First-principles data

Compound, Space group, Case, Functional, Result, expt.
Co, Fm-3m, -, WC, N(E) within ~0.4 eV of EF 1.194 states/eV per atom; spin polarization near the Fermi level -61.67 %; max. atomic spin moment ms 1.622 Bohr magnetons, "Co (cubic close-packed (fcc), nanocrystalline, Fm-3m): ordered moment 1.8 μB (film, 21.6 nm, for Co, 300 K, SQUID magnetometry)"
SrAg4Zn, P3m1, -, r2SCAN+SOC, N(E) within ~0.4 eV of EF 0.381 states/eV per atom, -
Sr2Pt3Sn, R-3m, "Na substituting for Sr, 1 in 8", DFT-r2SCAN, N(E) within ~0.4 eV of EF 0.401 states/eV per atom, -
SnGe5, "P21/m, monoclinic", "Sn-site Ga (Ga_Sn), 1 in every 8 substituted", DFT-r2SCAN, N(E) within ~0.4 eV of EF 0.105 states/eV per atom, -